VTiS<sub>3</sub>Se (space group Cm, no. 8); optB88-vdW; calculated bandgap energy 0.0 eV
C<sub>5</sub>N<sub>4</sub> (space group R3c, no. 161), at 2 GPa; rVV10 (remark: without LO-TO splitting); maximum zone-center phonon frequency (no LO-TO splitting) 2296 cm^-1
Mo2GaC (space group P-6m2); r2SCAN; ΔE<sub>f</sub> -0.1 eV atom⁻¹
ZnHgMg<sub>2</sub>Se<sub>4</sub> (space group Pmm2, no. 25); r2SCAN; electron effective mass 0.15 m0
GaCuPd<sub>2</sub> (space group P4/mmm, no. 123); PET-OMat-S (machine-learned potential); ΔE<sub>f</sub> -0.5 eV atom⁻¹
TiZrO<sub>4</sub>Br<sub>4</sub> (space group C2, no. 5); r2SCAN+D3(BJ) (remark: doubtful); electron effective mass 6.01 m0
TaGaO<sub>4</sub> (space group Cmmm, no. 65); MACE-MPA-0 (machine-learned potential); ΔE<sub>f</sub> -2.6 eV atom⁻¹
Al<sub>2</sub>Ni<sub>4</sub>TiSc (space group P4/mmm, no. 123); PBEsol; volume per atom 13 Å^3/atom
In<sub>5</sub>GaP<sub>2</sub>Bi<sub>4</sub> (space group C2, no. 5); vdW-DF2; ΔE<sub>f</sub> -0.1 eV atom⁻¹
Li2LaAlO4 (space group I-42m); PBEsol; B<sub>0</sub> 123 GPa
Zr4N3 (space group I4/mmm); PBEsol; ΔE<sub>f</sub> -1.7 eV atom⁻¹
AlZn<sub>2</sub> (space group I4/mmm, no. 139); HSE06 (remark: without LO-TO splitting); maximum zone-center phonon frequency (no LO-TO splitting) 321 cm^-1
CuRuIrTi (space group Pmmm, no. 47); HSE06 (remark: doubtful: it includes the strain energy of another functional's geometry); ΔE<sub>f</sub> -0.4 eV atom⁻¹
Na3Ba3P2Sb (space group P-62m); PET-OMat-S (machine-learned potential); B<sub>0</sub> 30 GPa
SrHfF6 (space group Fm-3m); mBEEF; ΔE<sub>f</sub> -4.2 eV atom⁻¹
Ta5Co (space group P2/m); PBEsol (remark: doubtful: it relaxed to a cell whose proportions differ from the given one's by over 8%); calculated bandgap energy 0.0 eV
trigonal Pt3TeSSe4 (space group P3m1, trigonal); HSE06+D3(BJ) (remark: doubtful: it relaxed to a cell whose proportions differ from the given one's by over 8%); calculated bandgap energy 0.0 eV
Pt<sub>2</sub>Si (space group I4/mmm, no. 139), +2% uniaxial strain along [001]; r2SCAN+SOC; volume per atom 16 Å^3/atom [lab value: unstrained Pt2Si (I4/mmm): volume = 15.49 Å³/atom (diffraction)]
Au<sub>5</sub>MgAs (space group P4/mmm, no. 123), on the lattice of MgPt5As; HSE06; lowest optical phonon frequency at Γ (imaginary shown as negative) 71.01 cm^-1
LiCaScF6 (space group P-6); PBEsol; B<sub>0</sub> 94 GPa
Heusler ZrAu2In (space group Fm-3m); PBEsol; volume per atom 19 Å^3/atom [lab value: volume = 19.05 Å³/atom (diffraction)]
CoMg<sub>4</sub> (space group I4/m, no. 87); WC (remark: without LO-TO splitting); maximum zone-center phonon frequency (no LO-TO splitting) 311 cm^-1
InNiAu<sub>2</sub> (space group I4/mmm, no. 139); r2SCAN; N(E) within ~0.2 eV of E<sub>F</sub> 0.461 states/eV per atom; ⟨v<sub>F</sub>⟩ 8.222 10⁵ m/s
CoPdAgIn (space group Pmmm); HSE06; volume per atom 17 Å^3/atom